DFT results

Q: What does SevenNet-0 (machine-learned potential) give for Zn2AuTi [P4/mmm]?
A: The lowest q = 0 optical phonon frequency ν_opt (minus sign if imaginary) is 76.98 cm^-1.

Q: What does DFT (r2SCAN) give for PtIr2Nb [P4/mmm]?
A: The density of states N(E) averaged over approximately E_F ± 0.4 eV is 0.526 states/eV per atom, the highest Gamma-point phonon wavenumber of the calculated cell is 196.9 cm^-1 and the excess enthalpy over a mechanical mixture of Pm-3m NbIr3 and Pm-3m NbPt3 is 6.513 meV/atom.

Q: What does PBEsol+SOC give for Cr2MnSe4 [P-1]?
A: The magnetic moment is 0.00 μB per atom.

Task: estimate the DFT (LDA) result for Zn3AgKO4 [Cm].
Answer: ΔH_f -1.32 eV atom⁻¹

Task: estimate the TM result for TiNH [F-43m].
Answer: ΔH_f -0.90 eV atom⁻¹

Q: What does DFT (r2SCAN) give for IrCo2V3 [C2/m]?
A: The ΔH_f is -0.21 eV atom⁻¹.

Q: What does hybrid DFT (HSE06) give for FeVF6 [R-3] (biaxially strained by -1% in the (0001) plane) (remark: doubtful)?
A: The calculated band gap E_g is 2.50 eV.

Q: What does MACE-MPA-0 (machine-learned potential) give for Ba2SrS3 [P-3m1]?
A: The G_H is 27.11 GPa, the Young's modulus (Voigt–Reuss–Hill average) is 67.50 GPa, the elastic tensor component C11 is 78.01 GPa, the elastic tensor component C12 is 24.91 GPa, the elastic tensor component C13 is 29.36 GPa and the elastic tensor component C33 is 73.81 GPa.

Task: estimate the DFT-PBEsol result for PtAu2 [C2/m] (+2.4% uniaxial strain along [100]).
Answer: density of states N(E) averaged over approximately E_F ± 0.2 eV 0.485 states/eV per atom and uniaxial stress (+ tensile, − compressive) 1.786 GPa

Q: What does DFT (r2SCAN) give for Al3ScInN5 [R3m] (under uniaxial strain of -1.2% in the [0001] direction)?
A: The volume per atom is 12.1 Å³/atom.

Q: What does DFT-PBEsol give for Y3MgO [Pm-3m]?
A: The crystallographic density D_x is 4.675 g/cm3, the average nearest-neighbor distance is 2.587 Å, the a is 4.778 Å and the ⟨d_NN⟩ (Y site, 2-fold coordination) is 2.389 Å.

Q: What does SevenNet-0+D3(BJ) (machine-learned potential) give for WO2 (tungsten dioxide) [R3m] (remark: without LO-TO splitting)?
A: The highest-frequency Γ mode without LO–TO splitting is 686 cm^-1.

Task: estimate the DFT (r2SCAN) result for RbHS (rubidium hydrosulfide) [P21/m] (biaxially strained by +0.75% in the (010) plane).
Answer: lowest q = 0 optical phonon frequency ν_opt (minus sign if imaginary) 35.99 cm^-1, one-third of the trace of the high-frequency dielectric tensor 2.635 and directionally averaged long-wavelength refractive index 1.623

Q: What does DFT-PBEsol give for CrVMoWC2 [P4mm] (constrained to the NbMoVCrC2 lattice)?
A: The lowest q = 0 optical phonon frequency ν_opt (minus sign if imaginary) is 121.2 cm^-1.

Task: estimate the GFN1-xTB (tight binding) result for SnGe5Si2 [Cmm2].
Answer: density of states N(E) averaged over approximately E_F ± 0.2 eV 0.043 states/eV per atom

Task: estimate the DFT-PBEsol result for SnGe3S2Se2 [R3m].
Answer: a 3.904 Å, unit cell dimension c 39.43 Å, crystallographic density D_x 5.347 g/cm3, average nearest-neighbor distance 2.663 Å, shortest bond length from Sn to its first coordination sphere 2.724 Å and maximum first-shell bond length around tin 2.724 Å

Q: What does r2SCAN+D3(BJ)-ATM give for Al2Ga2B3Sb7 [I-4m2]?
A: The calculated band gap E_g is 0.19 eV.

Q: What does hybrid DFT (HSE06) give for zinc-blende beryllium sulfide (biaxially strained by +1% in the (110) plane)?
A: The calculated direct band gap is 6.669 eV, the energy difference ΔE with respect to the unstrained lattice is 2.014 meV/atom and the average in-plane stress (tensile positive) is 2.229 GPa.

Task: estimate the hybrid DFT (HSE06) result for CuNi4Sc [F-43m] (remark: without LO-TO splitting).
Answer: highest-frequency Γ mode without LO–TO splitting 388 cm^-1

Task: estimate the hybrid DFT (HSE06) result for Rb2TeO3 (rubidium tellurite) [P321] (biaxially strained by +1.5% in the (0001) plane).
Answer: volume per atom 24.1 Å³/atom
When unstrained Rb2TeO3 (C2/m) is measured, the volume is 22.73 Å³/atom (diffraction).

Q: What does DFT (LDA) give for Si2SSe3 [C2] (remark: doubtful)?
A: The electron effective mass is 0.45 mₑ.

Task: estimate the DFT-PBEsol result for MgCd3Te4 [R3m].
Answer: volume per atom 34.0 Å³/atom

Task: estimate the PET-MAD-S 1.6 (machine-learned potential) result for PtCaF [R-3m].
Answer: elastic tensor component C44 15.24 GPa, Poisson's ratio from the Hill-averaged bulk and shear moduli 0.412, polycrystalline longitudinal sound velocity 3.995 km/s, v_t (polycrystal) 1.547 km/s and θ_D^el 195.6 K

Task: estimate the DFT (r2SCAN) result for Lu2AlGaW2O12 [P-3].
Answer: volume per atom 11.2 Å³/atom